{"compound": "BaCo₂Si", "space_group": "P6₃/mmc", "method": "HISS", "remark": "doubtful", "volume [Å³ per atom]": 22.6}
{"compound": "cesium tetrafluoroaurate", "space_group": "P4/mmm", "method": "r2SCAN meta-GGA", "density [g/cm³]": 5.717, "mean distance to the nearest neighbour [Å]": 2.248, "lattice constant a [Å]": 4.285, "lattice constant c [Å]": 6.421, "mean distance from the Au site to its 6 nearest neighbours [Å]": 2.087}
{"compound": "Fe₄VW", "space_group": "F4̄3m", "method": "optB88-vdW", "remark": "doubtful: it includes the strain energy of another functional's geometry", "formation energy [eV per atom]": -0.02}
{"compound": "LaBr3", "space_group": "R-3", "system": "on the lattice of YBr3", "method": "rVV10", "calculated smallest direct gap [eV]": 3.432, "experiment": "unstrained LaBr3 (P63/m): band gap = 5.9 eV"}
{"compound": "Y4Hf3Ge3O18", "space_group": "Cm", "method": "AM05", "remark": "doubtful: it includes the strain energy of another functional's geometry", "formation energy [eV per atom]": -2.81}
{"compound": "Au₃InMn", "space_group": "P2₁/m", "method": "HSE06 hybrid DFT", "calculated band gap [eV]": 0.00}
{"compound": "N₂SbU₂", "space_group": "P3̄m1", "method": "DFT-LDA", "density of states within about 0.2 eV of the Fermi level [states/eV per atom]": 2.039, "spin polarisation near the Fermi level [%]": 28.17, "largest spin moment on one atom [μB]": 0.498}
{"compound": "Au₂Sb₃", "space_group": "P6₃/mmc", "method": "DFT-LDA", "density of states within about 0.2 eV of the Fermi level [states/eV per atom]": 0.484}